According to DFT-PBEsol, Pt2Si [I4/mmm] (+1% uniaxial strain along [001]) (remark: without LO-TO splitting) has a highest Γ-point phonon frequency of 339 cm⁻¹.
At the DSH level, S [P3221] (+1.5% uniaxial strain along [0001], other dimensions held) shows a computed VBM–CBM gap of 3.97 eV. As measured, unstrained S (Fddd) has a band gap of 2.6 eV (300 K).
According to r2SCAN+D3(BJ), AlSBr [No. 12] has a lowest q = 0 optical phonon frequency ν_opt (minus sign if imaginary) of 45.32 cm⁻¹, a lattice thermal conductivity at 300 K, averaged over x, y and z of 3.751 W/(m·K) and an isotopically pure lattice thermal conductivity κ_pure at 300 K, averaged over x, y and z of 3.789 W/(m·K).
According to DFT-PBEsol, rock-salt SnTe (remark: doubtful: the k-mesh, or the interpolation on it, may be too coarse; without LO-TO splitting) has a highest Γ-point phonon frequency of 31 cm⁻¹. In the lab, it shows a zone-centre TO phonon of 3.2 meV (rock salt, 4 K).
At the AM05 level, NaSbTe₂ [No. 12] shows a computed VBM–CBM gap of 0.70 eV. As measured, NaSbTe2 (alloy, Fm-3m) has a band gap of 0.47 eV.
According to MACE-MPA-0 (machine-learned potential), Sc₃In₂Al [No. 123] has an elastic stiffness coefficient c44 of 56.24 GPa, a ν (Hill average) of 0.251, a longitudinal wave speed cL in a polycrystal of 4.845 km/s, a transverse sound velocity vt of the polycrystalline aggregate of 2.793 km/s and a θD from the mean sound velocity of 330.9 K.
At the r2SCAN-L level, β-cristobalite-type GeO₂ [No. 122] (+2.4% uniaxial strain along [001]) shows a computed VBM–CBM gap of 3.91 eV. As measured, unstrained GeO2 (rutile, P42/mnm) has an optical gap of 5.35 eV (direct-allowed transition).
According to DFT (r2SCAN), MgZn₂S₂Se [No. 119] has a unit-cell parameter a of 3.939 Å, a c-axis lattice parameter of 16.70 Å, a calculated density of 3.820 g/cm³, a nearest-neighbor distance averaged over all atoms of 2.387 Å, a shortest Zn nearest-neighbour distance of 2.361 Å and a longest center-to-vertex distance in the Zn coordination polyhedron of 2.439 Å.
At the N12 level, Cs₃TaSeTe₃ [No. 160] shows an electron effective mass of 0.99 m_0.
At the GLLB-SC level, Pb2GeSe2Te [P3m1] shows a computed direct gap Eg,dir of 1.214 eV.
At the hybrid DFT (HSE06) level, Sn2GeSi [P3m1] (+1.5% biaxial strain in the (11-20) plane) shows a DOS within ~0.2 eV of EF of 0.130 states/eV per atom.
At the DFT (r2SCAN) level, TaRh2Ni [P4/mmm] shows a unit-cell parameter a of 3.854 Å, a c-axis lattice parameter of 3.688 Å, a calculated density of 13.50 g/cm³ and a nearest-neighbor distance averaged over all atoms of 2.667 Å.
At the DFT (r2SCAN) level, SrCo2Ge2 [I4/mmm] (remark: without LO-TO splitting) shows a highest Γ-point phonon frequency of 299 cm⁻¹.
According to DFT (LDA), ZrS₃ [No. 11] (-2% uniaxial strain along [100]) has an average volume per atom of 19.3 Å³/atom.
According to DFT (LDA), beta-BeO (+1% uniaxial strain along [110]) has a strain energy of 0.653 meV atom⁻¹ and a uniaxial stress σ (positive in tension) of 3.474 GPa.
At the DFT-PBEsol level, BeZnSi2Sb2P2 [C2] (remark: doubtful) shows an electron effective mass of 0.34 m_0.
According to hybrid DFT (HSE06), ordered Cu₂ZrSe₁.₅S₁.₅ [No. 8] (-3% biaxial strain in the (001) plane) has a computed VBM–CBM gap of 1.02 eV.
According to HSE06+BSE, Ca₂MgTeO₆ [No. 12] has a binding energy E_bind of the lowest momentum-direct exciton of 0.949 eV and an index of refraction at 589 nm (excitons included) of 1.916.
According to PET-OMat-S (machine-learned potential), ZrMoZn₄ [No. 216] (+1% biaxial strain in the (111) plane, other dimensions held) (remark: without LO-TO splitting) has a highest Γ-point phonon frequency of 301 cm⁻¹.
According to PET-MAD-S 1.6+D3(BJ) (machine-learned potential), Na₂LiBi [No. 194] has a formation energy from the elements of -0.57 eV atom⁻¹.
According to hybrid DFT (HSE06), MgPb₂Ge₂S₅ [No. 160] has an average volume per atom of 22.0 Å³/atom.
According to DD-RSH-CAM, ordered Sr₀.₂₅Ca₀.₇₅Te₀.₅S₀.₅ [No. 65] has a computed VBM–CBM gap of 3.28 eV.
At the WC level, WRuCoNi [No. 47] (+1% biaxial strain in the (001) plane) shows a magnetic moment per atom of 0.17 μB/atom.
At the DFT-PBEsol level, Na2YBiTe3Se [Pm] (+1% biaxial strain in the (010) plane) shows a computed VBM–CBM gap of 1.51 eV.
At the r2SCAN+D3(BJ) level, K2YInO4 [P2/m] shows a static dielectric constant of 11.5.
At the vdW-DF3-opt2 level, SrSnZnSb₂ [No. 36] shows a formation energy from the elements of -0.43 eV atom⁻¹.
According to hybrid DFT (HSE06), CsAgTe [No. 194] has an average volume per atom of 38.3 Å³/atom.
At the AM05+U level, Cs2SrZnBr6 [Fm-3m] (remark: without LO-TO splitting) shows a highest Γ-point phonon frequency of 169 cm⁻¹.
According to DFT-PBEsol, HgSe [No. 154] (-0.75% uniaxial strain along [1-100]) has a lowest q = 0 optical phonon frequency ν_opt (minus sign if imaginary) of 26.57 cm⁻¹.
According to HSEsol, In₂GaN₃ [No. 119] has a computed direct gap Eg,dir of 0.970 eV.
At the hybrid DFT (HSE06) level, Sb₂S₅ [No. 15] shows a computed direct gap Eg,dir of 1.178 eV and a directionally averaged hole effective mass (harmonic mean) of 0.668 m_0.
At the HISS level, BaLaPd₂Sb₂ [No. 164] shows a lowest q = 0 optical phonon frequency ν_opt (minus sign if imaginary) of 60.62 cm⁻¹.